{"compound": "Ni2Pd2Au", "space_group": "Pmmn", "system": "2 + 2 superlattice", "method": "r2SCAN", "remark": "doubtful: it includes the strain energy of another functional's geometry", "formation energy [eV per atom]": 0.0}
{"compound": "Cu5Au5Sn2", "space_group": "P2", "system": "1 + 1 superlattice", "method": "LAK", "remark": "doubtful: it includes the strain energy of another functional's geometry", "formation energy [eV per atom]": 0.1}
{"compound": "Co4Ni4N", "space_group": "I4/mmm", "system": "1 + 1 superlattice", "method": "SevenNet-l3i5 (machine-learned potential)", "formation energy [eV per atom]": 0.0}
{"compound": "CdZn2SeTe2", "space_group": "C222", "method": "PBEsol", "volume [Å³ per atom]": 25}
{"compound": "RuGe", "space_group": "Pm-3m", "method": "PBEsol", "formation energy [eV per atom]": -0.3}
{"compound": "HfSnTe4", "space_group": "P3m1", "system": "1 + 1 superlattice", "method": "r2SCAN", "formation energy [eV per atom]": -0.6}
{"compound": "SnPbBiSbO4Cl2", "space_group": "Cm", "system": "2 + 2 superlattice", "method": "r2SCAN", "density [g/cm³]": 6.905, "mean distance to the nearest neighbour [Å]": 2.400, "lattice constant a [Å]": 12.48, "lattice constant b [Å]": 5.552, "lattice constant c [Å]": 10.99, "β of the conventional cell [°]": 90.06}
{"compound": "ordered Mo0.5W0.5B2", "space_group": "R3m", "system": "1 + 1 superlattice", "method": "RPA@r2SCAN", "formation energy [eV per atom]": -0.4}
{"compound": "RuAl2", "space_group": "Pnma", "method": "HSE06", "computed band gap [eV]": 0.0, "measured": "RuAl2 (Fddd): band gap 0.3 eV (polycrystal, 95% dense, Arrhenius fit of resistivity above 500 K)"}
{"compound": "zinc-blende GaBi", "method": "HSE06", "density of states within about 0.4 eV of the Fermi level [states/eV per atom]": 0.054}
{"compound": "Mo2CoNi", "space_group": "Pmm2", "method": "TM", "density of states within about 0.4 eV of the Fermi level [states/eV per atom]": 0.871}
{"compound": "SrMgPF", "space_group": "P4/nmm", "method": "r2SCAN", "volume [Å³ per atom]": 20}
{"compound": "chalcopyrite ZnSnAs2", "space_group": "I-42d", "method": "PBEsol+D3(BJ)", "remark": "doubtful: it includes the strain energy of another functional's geometry", "formation energy [eV per atom]": -0.1, "measured": "formation enthalpy -58.6 kJ/mol"}
{"compound": "NaLiSc2S4", "space_group": "P3m1", "system": "3 + 3 superlattice", "method": "mBJ", "electron effective mass [electron masses]": 1.09}
{"compound": "V2Cu2AlIn", "space_group": "P4mm", "system": "1 + 1 superlattice", "method": "PBEsol", "density of states within about 0.4 eV of the Fermi level [states/eV per atom]": 0.591}
{"compound": "Cs3Rb3TeSe5", "space_group": "P31m", "system": "1 + 1 superlattice", "method": "HSE06", "onset of strong absorption (10 per μm) [eV]": 3.920, "reflectance at 589 nm [%]": 10.94, "refractive index at 589 nm": 1.988, "extinction coefficient at 589 nm": 0.002, "refractive index at 193 nm": 1.929, "extinction coefficient at 193 nm": 1.591}